DFT results

orthorhombic Ga3Co3Mn3NbTa2 (space group No. 44) was studied in MACE-MPA-0 (machine-learned potential), where its VRH shear modulus G equals 86.20 GPa, its polycrystalline Young's modulus (Hill) equals 225.3 GPa, its maximum phonon frequency at Γ (simulation cell) equals 275.6 1/cm, its ΔH_mix relative to TaMnCoGa (F-43m) and NbMnCoGa (F-43m) equals -0.479 meV per atom, its Poisson's ratio (Voigt–Reuss–Hill average) equals 0.307 and its longitudinal sound speed in the polycrystalline material equals 5.454 km/s.
tetragonal ordered W1.5Mo1.5Rh (space group No. 115) was studied in PET-OMat-S (machine-learned potential), where its VRH shear modulus G equals 63.38 GPa, its polycrystalline Young's modulus (Hill) equals 176.3 GPa, its elastic constant C11 equals 299.9 GPa, its elastic constant C12 equals 253.3 GPa, its elastic constant C13 equals 253.4 GPa and its elastic constant C33 equals 300.4 GPa.
rhombohedral GaRbC2O6 (space group No. 148) was studied in SevenNet-0 (machine-learned potential), where its VRH shear modulus G equals 23.64 GPa, its polycrystalline Young's modulus (Hill) equals 60.28 GPa, its elastic constant C11 equals 124.1 GPa, its elastic constant C12 equals 31.50 GPa, its elastic constant C13 equals 24.33 GPa and its elastic constant C33 equals 44.47 GPa.
tetragonal In4TiN5 (space group No. 119) was studied in PET-MAD-S 1.6 (machine-learned potential), where its VRH shear modulus G equals 58.48 GPa, its polycrystalline Young's modulus (Hill) equals 154.6 GPa, its elastic constant C11 equals 239.6 GPa, its elastic constant C12 equals 76.56 GPa, its elastic constant C13 equals 119.6 GPa and its elastic constant C33 equals 190.4 GPa.
orthorhombic ordered Hf0.5Zr0.25Ti0.25O2 (space group No. 44) was studied in GGA-PBEsol, where its VRH shear modulus G equals 101.8 GPa, its polycrystalline Young's modulus (Hill) equals 264.8 GPa, its Poisson's ratio (Voigt–Reuss–Hill average) equals 0.301, its longitudinal sound speed in the polycrystalline material equals 7.029 km/s and its shear sound speed (polycrystalline) equals 3.751 km/s.
Within MACE-MPA-0 (machine-learned potential), rhombohedral NbY6Se12 (space group No. 148) is found to have a VRH shear modulus G of 12.78 GPa, a polycrystalline Young's modulus (Hill) of 34.86 GPa, an elastic constant C11 of 58.63 GPa, an elastic constant C12 of 39.67 GPa, an elastic constant C13 of 30.26 GPa and an elastic constant C33 of 65.60 GPa.
Within PET-OMAD-S (machine-learned potential), orthorhombic Au8TiTa (space group No. 65) is found to have a VRH shear modulus G of 30.82 GPa, a polycrystalline Young's modulus (Hill) of 86.99 GPa, a Poisson's ratio (Voigt–Reuss–Hill average) of 0.411, a longitudinal sound speed in the polycrystalline material of 3.390 km/s, a shear sound speed (polycrystalline) of 1.316 km/s and a Debye temperature from elastic constants of 173.3 K.
Within PET-OMAD-S (machine-learned potential), tetragonal Cu2SrO2 (space group No. 141) is found to have a VRH shear modulus G of 23.68 GPa, a polycrystalline Young's modulus (Hill) of 64.46 GPa, an elastic constant C11 of 103.9 GPa, an elastic constant C12 of 34.38 GPa, an elastic constant C13 of 73.31 GPa and an elastic constant C33 of 203.1 GPa.
Within GGA-PBEsol, monoclinic AlAuS2 (space group No. 5) is found to have a VRH shear modulus G of 17.22 GPa, a polycrystalline Young's modulus (Hill) of 44.03 GPa, a Poisson's ratio (Voigt–Reuss–Hill average) of 0.279, a longitudinal sound speed in the polycrystalline material of 3.178 km/s and a shear sound speed (polycrystalline) of 1.761 km/s.
Within PET-OMat-S (machine-learned potential), cubic ordered Ba0.5Sr0.5NiO3 (space group No. 225) is found to have a VRH shear modulus G of 38.76 GPa, a polycrystalline Young's modulus (Hill) of 103.6 GPa, a maximum phonon frequency at Γ (simulation cell) of 472.3 1/cm, a Poisson's ratio (Voigt–Reuss–Hill average) of 0.337, a longitudinal sound speed in the polycrystalline material of 5.210 km/s and a shear sound speed (polycrystalline) of 2.586 km/s.
hexagonal AlHf5C2 (space group No. 187) was studied in PET-OMAD-S (machine-learned potential), where its VRH shear modulus G equals 71.70 GPa, its polycrystalline Young's modulus (Hill) equals 179.7 GPa, its elastic constant C11 equals 238.2 GPa, its elastic constant C12 equals 75.14 GPa, its elastic constant C13 equals 65.53 GPa and its elastic constant C33 equals 206.5 GPa.
tetragonal CoSrSi (space group No. 129) was studied in PET-OMat-S (machine-learned potential), where its VRH shear modulus G equals 17.26 GPa, its polycrystalline Young's modulus (Hill) equals 40.20 GPa, its elastic constant C11 equals 111.0 GPa, its elastic constant C12 equals 13.80 GPa, its elastic constant C13 equals 2.16 GPa and its elastic constant C33 equals 11.20 GPa.
Within PET-OMat-S (machine-learned potential), hexagonal Al2NiRuTi2 (space group No. 187) is found to have a VRH shear modulus G of 26.84 GPa, a polycrystalline Young's modulus (Hill) of 75.84 GPa, an elastic constant C11 of 229.8 GPa, an elastic constant C12 of 135.1 GPa, an elastic constant C13 of 104.4 GPa and an elastic constant C33 of 178.3 GPa.
Within PET-OMAD-S (machine-learned potential), TaHf2AlB8 (space group P6/mmm) is found to have a VRH shear modulus G of 121.5 GPa, a polycrystalline Young's modulus (Hill) of 309.4 GPa, an elastic constant C11 of 553.0 GPa, an elastic constant C12 of 72.73 GPa, an elastic constant C13 of 104.7 GPa and an elastic constant C33 of 395.5 GPa.
cubic SnSc3O (space group No. 221) was studied in MACE-MPA-0 (machine-learned potential), where its VRH shear modulus G equals 49.23 GPa, its polycrystalline Young's modulus (Hill) equals 127.0 GPa, its elastic constant C11 equals 153.4 GPa, its elastic constant C12 equals 74.27 GPa, its elastic constant C44 equals 56.99 GPa and its Poisson's ratio (Voigt–Reuss–Hill average) equals 0.290.
Within SevenNet-0 (machine-learned potential), monoclinic SiCO2Cl (space group No. 12) is found to have a VRH shear modulus G of 3.05 GPa, a polycrystalline Young's modulus (Hill) of 8.03 GPa, a Poisson's ratio (Voigt–Reuss–Hill average) of 0.316, a longitudinal sound speed in the polycrystalline material of 2.630 km/s, a shear sound speed (polycrystalline) of 1.365 km/s and a Debye temperature from elastic constants of 162.8 K.
tetragonal MgBa5 (space group No. 123) was studied in PET-OMat-S (machine-learned potential), where its VRH shear modulus G equals 5.94 GPa, its polycrystalline Young's modulus (Hill) equals 14.71 GPa, its elastic constant C11 equals 19.03 GPa, its elastic constant C12 equals 2.73 GPa, its elastic constant C13 equals 7.27 GPa and its elastic constant C33 equals 12.20 GPa.
scheelite strontium tungstate (space group No. 88) was studied in r²SCAN, where its VRH shear modulus G equals 35.56 GPa, its polycrystalline Young's modulus (Hill) equals 91.96 GPa, its elastic constant C11 equals 126.4 GPa, its elastic constant C12 equals 63.54 GPa, its elastic constant C13 equals 45.45 GPa and its elastic constant C33 equals 110.0 GPa.
Within SevenNet-0 (machine-learned potential), AuGe2SiP4 (space group Fmm2) (remark: doubtful: the cell is unstable against strain in DFT) is found to have a VRH shear modulus G of 10.81 GPa, a polycrystalline Young's modulus (Hill) of 30.52 GPa, a Poisson's ratio (Voigt–Reuss–Hill average) of 0.412, a longitudinal sound speed in the polycrystalline material of 3.851 km/s, a shear sound speed (polycrystalline) of 1.489 km/s and a Debye temperature from elastic constants of 182.1 K.
Within PET-OMAD-S (machine-learned potential), tetragonal Zn2MgSSe2 (space group No. 119) is found to have a VRH shear modulus G of 22.38 GPa, a polycrystalline Young's modulus (Hill) of 59.69 GPa, an elastic constant C11 of 99.51 GPa, an elastic constant C12 of 28.83 GPa, an elastic constant C13 of 49.86 GPa and an elastic constant C33 of 82.38 GPa.
Within GGA-PBEsol, orthorhombic BiLi2Rb4Sb (space group No. 38) is found to have a VRH shear modulus G of 6.89 GPa, a polycrystalline Young's modulus (Hill) of 17.65 GPa, a maximum phonon frequency at Γ (simulation cell) of 422.0 1/cm, a ΔH_mix relative to Rb2LiBi (Cmcm) and Rb2LiSb (Cmcm) of 0.303 meV per atom, a Poisson's ratio (Voigt–Reuss–Hill average) of 0.280 and a longitudinal sound speed in the polycrystalline material of 2.488 km/s.
Within PET-OMAD-S (machine-learned potential), Zr4BiAs3Se4 (space group Cm) is found to have a VRH shear modulus G of 48.58 GPa, a polycrystalline Young's modulus (Hill) of 122.0 GPa, a maximum phonon frequency at Γ (simulation cell) of 249.3 1/cm, a ΔH_mix relative to ZrAsSe (Immm) and ZrBiSe (Immm) of 3.596 meV per atom, a Poisson's ratio (Voigt–Reuss–Hill average) of 0.255 and a longitudinal sound speed in the polycrystalline material of 4.491 km/s.
Within SevenNet-l3i5+D3(BJ) (machine-learned potential), tetragonal CdSr2O3 (space group No. 139) is found to have a VRH shear modulus G of 52.94 GPa, a polycrystalline Young's modulus (Hill) of 132.6 GPa, an elastic constant C11 of 149.8 GPa, an elastic constant C12 of 62.63 GPa, an elastic constant C13 of 48.83 GPa and an elastic constant C33 of 184.2 GPa.
Within PET-MAD-S 1.6 (machine-learned potential), Mg4ZnS4Te (space group Imm2) is found to have a VRH shear modulus G of 21.90 GPa, a polycrystalline Young's modulus (Hill) of 58.04 GPa, a Poisson's ratio (Voigt–Reuss–Hill average) of 0.325, a longitudinal sound speed in the polycrystalline material of 5.391 km/s, a shear sound speed (polycrystalline) of 2.744 km/s and a Debye temperature from elastic constants of 317.9 K.
monoclinic Y6CN2O3 (space group No. 12) was studied in SevenNet-0 (machine-learned potential), where its VRH shear modulus G equals 71.78 GPa, its polycrystalline Young's modulus (Hill) equals 186.8 GPa, its maximum phonon frequency at Γ (simulation cell) equals 471.5 1/cm, its ΔH_mix relative to Y2NO (R-3m) and Y2CO (R-3m) equals -42.98 meV per atom, its Poisson's ratio (Voigt–Reuss–Hill average) equals 0.301 and its longitudinal sound speed in the polycrystalline material equals 6.577 km/s.
Within PET-MAD-S 1.6 (machine-learned potential), tetragonal ordered Mg0.2Zn0.8O (space group No. 119) is found to have a VRH shear modulus G of 41.63 GPa, a polycrystalline Young's modulus (Hill) of 113.7 GPa, an elastic constant C11 of 220.4 GPa, an elastic constant C12 of 76.94 GPa, an elastic constant C13 of 128.7 GPa and an elastic constant C33 of 164.0 GPa.
cubic PdLa3Ba (space group No. 221) was studied in PET-OMAD-S (machine-learned potential), where its VRH shear modulus G equals 14.38 GPa, its polycrystalline Young's modulus (Hill) equals 38.37 GPa, its elastic constant C11 equals 96.07 GPa, its elastic constant C12 equals 9.83 GPa, its elastic constant C44 equals 5.38 GPa and its Poisson's ratio (Voigt–Reuss–Hill average) equals 0.334.
Within MACE-MPA-0 (machine-learned potential), tetragonal TaLaAsO (space group No. 129) is found to have a VRH shear modulus G of 42.34 GPa, a polycrystalline Young's modulus (Hill) of 114.2 GPa, an elastic constant C11 of 193.7 GPa, an elastic constant C12 of 148.2 GPa, an elastic constant C13 of 88.74 GPa and an elastic constant C33 of 139.0 GPa.
Experimentally, LiNbO3 (R3c) has a shear modulus of 68 GPa, a Young's modulus of 170 GPa, a C11 of 199.2 GPa (296 K, ultrasonic velocities), a C12 of 53 GPa (trigonal, single crystal, 298 K), a C13 of 75 GPa (single crystal) and a C33 of 245 GPa (trigonal, single crystal, 298 K). Within PET-OMAD-S (machine-learned potential), ferroelectric lithium niobate is found to have a VRH shear modulus G of 68.33 GPa, a polycrystalline Young's modulus (Hill) of 169.9 GPa, an elastic constant C11 of 199.9 GPa, an elastic constant C12 of 48.20 GPa, an elastic constant C13 of 68.83 GPa and an elastic constant C33 of 225.0 GPa.
Within MACE-MPA-0 (machine-learned potential), trigonal ScLu2Li3Te6 (space group No. 162) is found to have a VRH shear modulus G of 20.82 GPa, a polycrystalline Young's modulus (Hill) of 51.47 GPa, a maximum phonon frequency at Γ (simulation cell) of 251.3 1/cm, a ΔH_mix relative to LiLuTe2 (P-3m1) and LiScTe2 (P-3m1) of 0.788 meV per atom, a Poisson's ratio (Voigt–Reuss–Hill average) of 0.236 and a longitudinal sound speed in the polycrystalline material of 3.160 km/s.
Within PET-OMat-S (machine-learned potential), cubic ordered Ta0.5Nb0.5V2 (space group No. 216) is found to have a VRH shear modulus G of 36.45 GPa, a polycrystalline Young's modulus (Hill) of 102.3 GPa, an elastic constant C11 of 229.7 GPa, an elastic constant C12 of 148.8 GPa, an elastic constant C44 of 34.01 GPa and a Poisson's ratio (Voigt–Reuss–Hill average) of 0.403.
Within optPBE-vdW, monoclinic Al2GaBSb4 (space group No. 6) is found to have a VRH shear modulus G of 33.87 GPa, a polycrystalline Young's modulus (Hill) of 83.82 GPa, a Poisson's ratio (Voigt–Reuss–Hill average) of 0.237, a Vickers hardness predicted by an empirical model of 5.115 GPa and a longitudinal sound speed in the polycrystalline material of 4.556 km/s.